Crystal  Symmetry  System  Method  Remark  Result  expt.
FrCsPb2F6  Fm-3m  -  PET-MAD-S 1.6 (machine-learned potential)  -  lowest ω_opt(Γ) (< 0 if imaginary) -50.89 cm^-1  -
W-Ni-Ga compound WNi₃Ga₂  #123  -  PET-OMat-S (machine-learned potential)  -  compression modulus 178 GPa  -
ZnBe₃SeTe₃  #6  -2% biaxial strain in the (100) plane  DFT (r2SCAN)  -  lowest ω_opt(Γ) (< 0 if imaginary) 56.87 cm^-1  -
β-SrBr₂  -  -  DD-r2SCANH  -  computed bandgap 6.68 eV  -
RbYIn2I6  R3  -  PET-MAD-S 1.6 (machine-learned potential)  -  ΔHf -1.34 eV atom⁻¹  -
tin zirconium chloride SnZrCl₆  #148  +1.6% uniaxial strain along [0001]  DFT (PBEsol)  -  lowest ω_opt(Γ) (< 0 if imaginary) 49.62 cm^-1  -
yttrium copper silicide YCu₂Si  #194  -  hybrid DFT (HSE06)  -  compression modulus 100 GPa  -
ordered AlSb₀.₇₅As₀.₂₅  #166  at 3 GPa  r2SCAN+SOC  -  electronic density of states near the Fermi level (within about 0.2 eV) 0.384 states/eV per atom  -
Ca2Au2AsP  P3m1  +5.4% shear strain between [0001] and [11-20]  SG4  -  ΔE vs. the undeformed cell 5.788 meV per atom; shearing stress (τ) 1.643 GPa  -
ZrTiZn4  F-43m  -  DFT (PBEsol)  -  electronic density of states near the Fermi level (within about 0.2 eV) 0.720 states/eV per atom; spin polarisation near the Fermi level -30.00 %; highest spin magnetic moment among all atomic sites 1.108 μB  -
MgNa₂GeTe₄  #121  -  DFT (PBEsol)  -  average volume per atom 28.5 Å³ per atom  -
Al₂BAs₃  #156  -1% uniaxial strain along [0001]  N12  -  ΔE vs. the undeformed cell 1.129 meV per atom; uniaxial normal stress (compression negative) -1.816 GPa  -
La-Au-Ga compound LaAuGa₆  #123  -  DFT (PBEsol)  -  electronic density of states near the Fermi level (within about 0.2 eV) 0.275 states/eV per atom; VRH shear modulus G 38.30 GPa; Young's modulus (Voigt–Reuss–Hill average) 99.73 GPa; stiffness matrix element C11 119.5 GPa; stiffness matrix element C12 63.08 GPa; stiffness matrix element C13 63.32 GPa  -
potassium lanthanum selenide KLaSe₂  #164  -  DFT (PBEsol)  -  static εr 13.2  -
lead tin selenide PbSnSe₂  #123  -  SCAN0  -  average volume per atom 27.9 Å³ per atom  -
palladium platinum sulfide PdPtS₄  #10  -  r2SCAN+rVV10  -  electronic density of states near the Fermi level (within about 0.4 eV) 0.164 states/eV per atom  -
lithium silver lead iodide LiAgPb₂I₆  #146  at 6 GPa  DFT (PBEsol)  -  lowest ω_opt(Γ) (< 0 if imaginary) 32.91 cm^-1; one-third of the trace of the high-frequency dielectric tensor 7.786; long-wavelength refractive index n∞ averaged over polarisation directions 2.790  -
SnPb₅S₂Te₄  #6  -3.6% biaxial strain in the (100) plane  DFT (PBEsol)  -  ΔE vs. the undeformed cell 18.22 meV per atom; average in-plane stress (tensile positive) -2.667 GPa  -
calcium indium oxide Ca₃InO  #221  at 2 GPa  DFT (PBEsol)  -  average volume per atom 21.6 Å³ per atom  -
La-Cu-Al compound La₂CuAl₃  #8  -  hybrid DFT (HSE06)  -  Debye temperature (elastic) 341.6 K  -
Ga2Se3  I41md  +1.2% biaxial strain in the (001) plane  PBEsol+D3(BJ)  -  average volume per atom 26.6 Å³ per atom  unstrained Ga2Se3 (Cc): volume = 24.56 Å³/atom (diffraction)
Ba2SnBiO6  Fm-3m  -  DFT (r2SCAN)  -  lattice parameter along the a axis 8.523 Å; D_calc 7.492 g/cm³; average nearest-neighbor distance 2.268 Å  -
TiMo3  P4/mmm  -  DFT (PBEsol)  without LO-TO splitting  highest-frequency Γ mode without LO–TO splitting 303 cm^-1  -
InAgSe₂O₈  #12  -  DFT (PBEsol)  doubtful  mh* (harmonic average over directions) 3.246 m₀  -
LuHAt₂  #194  at 2 GPa  optB88-vdW  -  computed lowest direct bandgap 2.772 eV  -
Cd3Zn2Se2Te3  R3m  -  HISS  -  computed bandgap 1.33 eV  -
YMgNS  #123  -  DFT (LDA)  -  ΔHf -1.61 eV atom⁻¹  -
SrHfCu4Al2  P-6m2  -  DFT (r2SCAN)  -  D_calc 6.740 g/cm³; average nearest-neighbor distance 2.596 Å; lattice parameter along the a axis 4.260 Å; unit-cell edge length c 9.003 Å; average distance from the Sr site to its 8 nearest neighbors 3.143 Å  -
AuNCO  #11  on the lattice of AgNCO  mBJ  -  computed lowest direct bandgap 3.493 eV  -
L12 Al₃Zr  #221  -  optB88-vdW  without LO-TO splitting  highest-frequency Γ mode without LO–TO splitting 305 cm^-1  -
MgHgSn2P4  I-4  -  hybrid DFT (HSE06)  -  computed bandgap 1.32 eV  -
Y3Sc2InN6  P4/mmm  -  PET-MAD-S 1.6 (machine-learned potential)  -  stiffness matrix element C44 121.2 GPa; Voigt-Reuss-Hill Poisson ratio ν_VRH 0.200; polycrystalline P-wave velocity 7.505 km/s; transverse sound velocity vt of the polycrystalline aggregate 4.593 km/s; Debye temperature (elastic) 636.5 K  -